compound; space group; case; method; result; experiment
GaAlN2; Pmmn; at 8 GPa; DFT (r2SCAN); "lowest zone-center optical phonon frequency (negative if imaginary) 171.3 1/cm; average κ_L at room temperature 27.16 W/m-K; average lattice thermal conductivity of the isotopically pure crystal at room temperature 27.39 W/m-K"; -
Al5P4Sb; R3m; lattice parameters set to Al5As4Sb values; DFT (LDA); computed band gap E_g 0.31 eV; -
Ba3In2O6; I4/mmm; under biaxial strain of -1% in the (110) plane; DFT (r2SCAN); "lowest zone-center optical phonon frequency (negative if imaginary) 59.38 1/cm; average ε_∞ 4.252; n_∞ (orientational average) 2.062"; -
Al4SnSiTe2; I-4; -; r2SCAN-L; computed lowest direct band-gap energy E_dir 1.216 eV; -
SrZrSi2O7; C2; -; PBE0; computed band gap E_g 7.26 eV; -
CdZn5Te6; P3m1; -; PET-OMat-S+D3(BJ) (machine-learned potential); "average κ_L at room temperature 4.139 W/m-K; phonon thermal conductivity κ_ph in the plane normal to c at room temperature 4.730 W/m-K; lattice contribution to the c-axis thermal conductivity at room temperature 2.956 W/m-K; average lattice thermal conductivity of the isotopically pure crystal at room temperature 4.229 W/m-K"; -
LuScSe2O6F2; Pm; -; hybrid DFT (HSE06); computed lowest direct band-gap energy E_dir 5.411 eV; -
MgZn3S3Te; P3m1; -; hybrid DFT (HSE06); "computed lowest direct band-gap energy E_dir 1.441 eV; hole effective mass (harmonic mean over directions) 0.328 mₑ"; -
TaNbMoSi6; P2; -; r2SCAN+SOC; ΔH_f -0.46 eV per atom; -
orthorhombic perovskite yttrium indium oxide; -; under biaxial strain of +1.5% in the (001) plane; DSH+SOC; computed band gap E_g 5.27 eV; unstrained YInO3 (P63cm): band gap = 3.8 eV (powder, diffuse reflectance edge)
Mg4BiSbN6; Cm; -; PET-MAD-S 1.6 (machine-learned potential); average volume per atom 14.1 Å^3/atom; -
zirconium disulfide; C2/m; -; hybrid DFT (HSE06); computed band gap E_g 1.79 eV; ZrS2 (phase not stated): band gap = 1.68 eV (indirect)